DFT results

* La2Pt3PdSn2 in P3m1, trigonal, neutral vacancy on the Pd sublattice (V(Pd)), pure-element reservoirs, 32-atom supercell: r²SCAN E_form 0.85 eV
* Sr2MnTeO6 in I4/m, tetragonal: HISS (remark: not the ground state) magnetic moment per atom 0.50 μ_B/atom
* Au5AgSi in P4/mmm, tetragonal: r²SCAN D(E) averaged from about 0.4 eV below to about 0.4 eV above E_F 0.286 states/eV per atom
* sanmartinite (ZnWO4): r²SCAN mean atomic volume 11.0 A^3/atom [experiment: volume 11.07 Å³/atom (293 K, diffraction)]
* Tl2CdGeS4 in I-42m, (001) surface, 16.2 Å film: HSE06 CBM depth below vacuum 5.51 eV
* Ir2Si(100) surface in Pnma, orthorhombic, 10.5 Å thick film: HSEsol vacuum work function 4.97 eV
* Ti6CuGa2 in P-62m, hexagonal: HISS D(E) averaged from about 0.4 eV below to about 0.4 eV above E_F 0.681 states/eV per atom
* MgCdZnTe3 in C2, monoclinic: GGA-PBEsol G_VRH 15.14 GPa, Young's modulus (Voigt–Reuss–Hill average) 40.59 GPa, Poisson's ratio (Hill) 0.340, polycrystalline longitudinal sound velocity 3.503 km s⁻¹, shear sound speed (polycrystalline) 1.724 km s⁻¹, Debye temperature Θ_D from the average sound velocity 182.0 K
* Hf6TeS in I222, orthorhombic: GGA-PBEsol D(E) averaged from about 0.4 eV below to about 0.4 eV above E_F 0.737 states/eV per atom, ΔE_mix vs. I-4 Hf3Te and I-4 Hf3S 24.44 meV atom⁻¹
* In7AlAs8 in R3m, rhombohedral: HSEsol computed maximum bandgap in the neighbourhood of the Fermi energy 0.455 eV, computed E_LUMO − E_HOMO 0.455 eV
* Ag2MnCr2S6 in C2/m, (010) surface, 10.2 Å film: HISS magnetic moment per atom 0.82 μ_B/atom
* Cs2NaTlF6 in Fm-3m, cubic, O dopant on a F site (O(F)), doped with 4.17% oxygen: PBEsol+D3(BJ) total spin moment per cell 1 μ_B, largest atomic spin magnetic moment 0.849 μ_B
* K2LaReN4 in I-4: optPBE-vdW (remark: doubtful: it includes the strain energy of another functional's geometry) formation energy per atom -0.72 eV per atom
* AgZnPS4(100) surface in I-4, tetragonal, 8.5 Å thick film: r²SCAN average nearest-neighbor distance ⟨d_NN⟩ 2.133 Å, slab thickness between the outermost nuclei 8.664 Å, shortest interatomic distance 1.974 Å
* Rh3NiAl6 in P3m1, trigonal, neutral Ni-on-Rh antisite defect (Ni(Rh)) (site 2 of 3), calculated in a cell of 30 atoms: AM05 D(E) averaged from about 0.4 eV below to about 0.4 eV above E_F 0.457 states/eV per atom
* Y6Cu6In2Ge in C2/m, monoclinic: PET-OMAD-S (machine-learned potential) mean atomic volume 20.0 A^3/atom
* LaPtInGa2 in P4/nmm, tetragonal: optB86b-vdW (remark: doubtful: it includes the strain energy of another functional's geometry) formation energy per atom -0.78 eV per atom
* hP12-WB2 in P6_3/mmc, hexagonal: r2SCAN+D3(BJ)-ATM D(E) averaged from about 0.4 eV below to about 0.4 eV above E_F 0.251 states/eV per atom
* WAu(110) surface in Pm-3m, cubic, 13.6 Å thick film: r²SCAN specific surface energy -0.06 J/m²
* Mg5YAg6(001) surface in P2/m, monoclinic, 14.2 Å thick film: HSE06 vacuum work function 4.05 eV
* Ca8PdAu5 in I-4, tetragonal: vdW-DF-C09 D(E) averaged from about 0.4 eV below to about 0.4 eV above E_F 0.508 states/eV per atom
* RuPtNiAl3 in P4mm, neutral Ni vacancy, 24-atom cell, from the pure elements: GGA-PBEsol E_form 1.45 eV
* Sn4Ge4Se7S5 in P1, triclinic: PET-MAD-S 1.6 (machine-learned potential) (remark: doubtful: it includes the strain energy of another functional's geometry) formation energy per atom -0.40 eV per atom
* Hf2Ni2GaBi in I-42d, tetragonal: HSE06 computed band-gap energy 0.44 eV
* SrPd2Ga in C2/m, monoclinic: HSE06 D(E) averaged from about 0.4 eV below to about 0.4 eV above E_F 0.330 states/eV per atom
* SrMg11Pt in C2/m, monoclinic, La dopant on a Sr site (La(Sr)), sublattice concentration 1/4: HSE06 D(E) averaged from about 0.4 eV below to about 0.4 eV above E_F 0.428 states/eV per atom
* ScRh2Si2 in I4/mmm, tetragonal: GGA-PBEsol D(E) averaged from about 0.2 eV below to about 0.2 eV above E_F 0.427 states/eV per atom
* Na2HgF4(010) surface in C2/m, monoclinic, 6.8 Å thick film: BEEF-vdW computed band-gap energy 2.61 eV
* Au5Cu(10-10) surface in P-62m, hexagonal, 17.0 Å thick film: HSE06 (remark: doubtful: it includes the strain energy of another functional's geometry) specific surface energy 1.02 J/m²
* In2Si2O7 in C2/m, monoclinic, Se dopant on an In site (Se(In)), sublattice concentration 1/6: PET-OMat-S (machine-learned potential) energy of substitution 4.86 eV
* SrCa2YPt in P2/m, monoclinic, W dopant on a Sr site (W(Sr)), sublattice concentration 1/6: GGA-PBEsol D(E) averaged from about 0.4 eV below to about 0.4 eV above E_F 0.930 states/eV per atom
* MgHg2S3 in Cmc2_1, orthorhombic: HSE06 computed maximum bandgap in the neighbourhood of the Fermi energy 1.716 eV, computed E_LUMO − E_HOMO 1.716 eV